As measured, MgGeN2 (Pna21) has a band gap of 4.28 eV (film, optical transmittance). At the PBE+D3 level, wurtzite-derived MgGeN2 (+2% biaxial strain in the (100) plane) shows a calculated E_gap of 2.29 eV.
Experimentally, Mg0.5Zn0.5O (alloy) has a band gap of 4.5 eV (film, metastable solid solution). At the HSE06@PBE level, MgZnO2 (Cmmm) (+0.8% biaxial strain in the (001) plane) shows a calculated E_gap of 3.67 eV.
According to HSE06@PBE, In2Al5PAs6 (Cm) (+1.8% shear strain between [100] and [010]) has a calculated E_gap of 1.88 eV.
According to HSE06@PBE, Na2SeO3 (P321) (+0.75% biaxial strain in the (0001) plane) has a calculated E_gap of 5.36 eV.
According to PBE+D3(BJ), SnSiS4 (P2/m) has a calculated E_gap of 0.59 eV.
According to PBE, SrPbHf2O6 (Pmm2) has a calculated E_gap of 3.31 eV.
Experiment gives GaN (cubic, F-43m) at ambient pressure a band gap of 3.3 eV. At the HSE06 level, cubic GaN (at 4.5 GPa) shows a calculated E_gap of 2.98 eV.
According to HSE06, Ge7Si3 (R3m) (+1.5% uniaxial strain along [0001]) has a calculated E_gap of 0.89 eV.
At the LDA level, GeSi3O8 (C2/m) shows a calculated E_gap of 4.12 eV.
At the LDA level, InGa2P3 (Cm) (+0.75% uniaxial strain along [100]) shows a calculated E_gap of 1.00 eV.
At the r²SCAN0 level, YLuScAlO6 (R3) (on the lattice of LuInScAlO6) shows a calculated E_gap of 7.45 eV.
As measured, ZrTiO4 (alloy, Pbcn) has a band gap of 3.65 eV (diffuse reflectance at room temperature). At the GW (G0W0 from PBE) level, ZrTiO4 (R-3m) shows a calculated E_gap of 2.89 eV.
When Bi2S3 (Pnma) is measured, the band gap is 1.29 eV (powder, diffuse reflectance). At the HSEsol level, Bi2S3 (R-3m) shows a calculated E_gap of 0.99 eV.
According to HSE06@PBE, YGaAl2N4 (P-42m) (+3.6% shear strain between [110] and [001]) has a calculated E_gap of 3.04 eV.
At the HSE06@PBE level, a sheet of GaTe shows a calculated E_gap of 2.19 eV.
At the r²SCAN+rVV10 level, BiRuO3 (R3m) shows a calculated E_gap of 0.00 eV.
At the r²SCAN+D3(BJ) level, Mg2AsI (R3m) (+1.5% biaxial strain in the (0001) plane) shows a calculated E_gap of 1.26 eV.
According to LDA, ScGaS3 (P3m1) has a calculated E_gap of 1.09 eV.
According to MS2, HfGeO4 (P-4m2) has a calculated E_gap of 1.29 eV.
In experiments on unstrained GeTe (R3m), the optical gap is 0.8 eV (crystalline, approximate absorption edge, probably Burstein-shifted above the true gap). At the HSE06@PBE level, α-GeTe (R3m) (+1.5% biaxial strain in the (0001) plane) shows a calculated E_gap of 0.94 eV.
According to HSE06@PBE, an atomically thin sheet of BN has a calculated E_gap of 5.65 eV.
According to PBE, W2VN3 (Pmn21) has a calculated E_gap of 0.00 eV.
At the HSE03 level, Ge2Bi2Te5 (Cm) shows a calculated E_gap of 0.43 eV.
At the revPBE level, an atomically thin sheet of WMo3S12 shows a calculated E_gap of 0.00 eV.